Calculated properties

[MACE-MPA-0 (machine-learned potential)] Mn2P2O7 [P21/c] (remark: not the ground state): total energy with respect to the C2/m structure = 2.54 meV atom⁻¹
[DFT (PBEsol)] bcc tantalum: a-axis length = 3.281 Å, density = 17.02 g cm⁻³, ⟨d_NN⟩ = 2.841 Å, shortest Ta–X distance (X in the first shell) = 2.841 Å, maximum distance from Ta to its first-shell neighbors = 2.841 Å; vs experiment: a = 3.303 Å (body-centered cubic, 293 K), density 16600 kg/m³ (at STP)
[HSE06@PBE] K2MgPbO4 [F-43m, cubic]: calculated direct band gap = 2.734 eV
[DFT (PBEsol)] Mg2SO [P4/mmm, tetragonal], -0.5% (001) biaxial strain: out-of-plane strain normal to (001) = 0.261 %
[r2SCAN+rVV10] Be3MgO4 [I-42m, tetragonal]: conduction-band effective mass = 0.48 m0
[DFT (PBE)] MnFeNi2 [C2/m], +2% uniaxial strain along [100] (remark: not the ground state): net spin moment = 1.40 μB/atom
[hybrid DFT (HSE06)] NaCuH2O2 [C2, monoclinic]: calculated direct band gap = 4.361 eV
[DFT (PBEsol)] tantalum pentoxide [Pmmn, orthorhombic], +1% (100) biaxial strain (remark: doubtful): harmonic mean of the directional hole effective masses = 2.291 m0
[DFT (PBEsol)] B2 ScRu [Pm-3m, cubic], -1.5% (001) biaxial strain: atomic volume = 15.6 Å3/atom; vs experiment: unstrained ScRu (Pm-3m): volume 16.43 Å³/atom (diffraction)
[DFT (r2SCAN)] w-boron nitride [P63mc, hexagonal]: atomic volume = 5.9 Å3/atom; vs experiment: BN (F-43m): volume 5.91 Å³/atom (diffraction)
[hybrid DFT (HSE06)] MgZn6O7 [C2/m, monoclinic], lattice parameters set to CdZn6O7 values: calculated E_gap = 2.45 eV
[rev-vdW-DF2] ThRu2Ge2 [I4/mmm], -0.8% uniaxial strain along [110]: calculated E_gap = 0.00 eV
[DFT (PBE)] TiMo [Cmmm], at 12 GPa: atomic volume = 15.0 Å3/atom
[DFT (PBEsol)] HfWTe8 [P422, tetragonal]: mean density of states in a window of roughly ±0.2 eV centred on E_F = 0.307 states/eV per atom
[MACE-MPA-0 (machine-learned potential)] La2YTi3O9 [P4/mmm, tetragonal]: E_f = -3.27 eV per atom
[SevenNet-0 (machine-learned potential)] AgY3S3TeSe [P-6]: elastic constant C11 = 42.84 GPa, elastic constant C12 = 45.59 GPa, elastic constant C13 = 20.72 GPa, elastic constant C33 = 48.21 GPa, elastic constant C44 = 2.78 GPa